We ran PET-OMat-S (machine-learned potential) on hcp Zn (remark: doubtful: it relaxed to a cell whose proportions differ from the given one's by over 8%) and found that its V/N is 15.1 Å^3/atom. Experiment gives it a volume of 15.21 Å³/atom (diffraction).

When CaNi2P2 (I4/mmm, no. 139) is calculated with r2SCAN, the V/N is 14.1 Å^3/atom.

We ran PET-OMAD-S (machine-learned potential) on AuCu3-type YIn3 (Pm-3m) (at 8 GPa) and found that its V/N is 21.5 Å^3/atom. In the lab, YIn3 (Pm-3m) at ambient pressure shows a volume of 24.33 Å³/atom (diffraction).

When MgZnTe2 (P3m1) is calculated with PBEsol (remark: doubtful), the V/N is 30.6 Å^3/atom.